Simulation summary

| formula | symmetry | case | expt. | functional | remark | result |
|---|---|---|---|---|---|---|
| HfZrTiN3 | P3m1 | titanium-site bismuth, 1 out of 4 | - | DFT (PBEsol) | - | energy of substitution 8.1 eV |
| ordered CdS0.25Te0.75 | Pm | - | - | HSE06@PBE | - | calculated Eg 1.1 eV |
| LiCdGa2 | P2/m | neutral gallium vacancy (site 2 of 2), 24 atoms per supercell | - | r2SCAN+D3(BJ) | doubtful: the k-mesh, or the interpolation on it, may be too coarse | mean density of states in a window of roughly ±0.4 eV centred on EF 0.301 states/eV per atom |
| PdNiSn2 | Pmn21 | (100) surface, 7.7 Å film | - | DFT (PBEsol) | - | mean density of states in a window of roughly ±0.2 eV centred on EF 0.496 states/eV per atom |
| WReO6 | Pmma | oxygen-site nitrogen (site 5 of 5), 1 out of 24 | - | PW91 | - | mean density of states in a window of roughly ±0.4 eV centred on EF 0.141 states/eV per atom |
| GeSi3 | P2/m | - | - | MACE-MPA-0 (machine-learned potential) | - | cell volume per atom 21 Å³ per atom |
| TlGeF3 | - | Zn substituting for Tl in a sheet, 1 in 4 | - | DFT (PBEsol) | - | a-axis length 4.585 angstrom; b lattice parameter 5.593 angstrom; thickness excluding van der Waals radii 5.664 angstrom; mean distance between the dopant and its 8 nearest neighbours 2.572 angstrom; ΔA_atom/A_atom -6.401 % |
| rock-salt InN | Fm-3m | (001) surface, 4.7 Å film | - | DFT (PBE) | - | mean density of states in a window of roughly ±0.2 eV centred on EF 0.103 states/eV per atom |
| defect chalcopyrite CdIn2Te4 | I-4 | - | - | DFT (PBE) | - | formation energy from the elements -0.4 eV/atom |
| ordered MoAs0.5P0.5 | Pmn21 | - | - | DFT (r2SCAN) | - | mean density of states in a window of roughly ±0.2 eV centred on EF 0.476 states/eV per atom |
| ZrVSe4 | Pc | (010) surface, 6.3 Å film | - | DFT (r2SCAN) | - | VBM depth below vacuum 5.7 eV |
| InGaS3 | R32 | - | - | DFT (PBE) | - | second-order elastic constant C44 16.79 GPa; ν (Hill average) 0.358; longitudinal acoustic velocity (polycrystalline average) 4.914 km s⁻¹; vt (polycrystal) 2.308 km s⁻¹; Debye temperature from elastic constants 281.4 K |
| Ga6N3AsP2 | P31m | gallium-site zinc (next to 3 N), x_Zn = 16.7% | - | vdW-DF-cx | doubtful | mean density of states in a window of roughly ±0.4 eV centred on EF 0.129 states/eV per atom |
| MgZn2O3 | P3m1 | neutral magnesium vacancy (site 1 of 2), 36 atoms per supercell | - | DFT (PBEsol) | - | average outward displacement of the defect's nearest neighbors 0.225 angstrom; maximum host-atom displacement Δr_max 0.252 angstrom |
| Ba2CaWO6 | I4/m | neutral O vacancy (6-fold site), 30-atom cell | - | DFT (LDA) | doubtful | total magnetization of the cell 0.244 μB; largest atomic spin magnetic moment 0.084 μB |
| HfTi2N3 | I4/mmm | (110) surface, 6.5 Å thick film | - | DFT (PBE) | - | WF 2.6 eV |
| pyrargyrite silver thioantimonite | R3c | neutral antimony vacancy, 28-atom supercell, elemental reference states | - | PET-OMat-S (machine-learned potential) | - | defect formation energy 2.9 eV |
| In2GaAlAs3P | Cm | - | - | DFT (PBEsol) | - | average bond length from As to its 4 closest atoms 2.529 angstrom; average bond length from P to its 4 closest atoms 2.500 angstrom |
| trigonal antimony triiodide | - | two-dimensional crystal, 1L | - | r2SCAN+D3(BJ) | - | VBM depth below vacuum 6.3 eV |
| BSb (boron antimonide) | F-43m | - | - | PET-OMat-S+D3(BJ) (machine-learned potential) | - | cell volume per atom 18 Å³ per atom |
| α-quartz germanium dioxide | - | (0001) surface, 9.5 Å thick film | - | rigid-ion Morse (force field) | - | E_surf 1.2 J m⁻² |
| m-zirconia | - | (010) surface, 7.8 Å thick film | bulk ZrO2 (monoclinic, P21/c): smallest direct gap = 5.3 eV (electron energy loss spectroscopy) | DFT (PBE) | - | calculated minimum direct energy gap 2.393 eV |
| RuIr | P-6m2 | (11-20) surface, 8.1 Å film | - | DFT (PBEsol) | - | average nearest-neighbor distance ⟨dNN⟩ 2.573 angstrom; height difference between the highest and lowest nuclei in the film 6.527 angstrom; smallest interatomic separation 2.569 angstrom |
| ordered SnS0.5Se0.5 | R-3m | (11-20) surface, 8.4 Å thick film | - | DFT (r2SCAN) | - | VBM depth below vacuum 4.7 eV |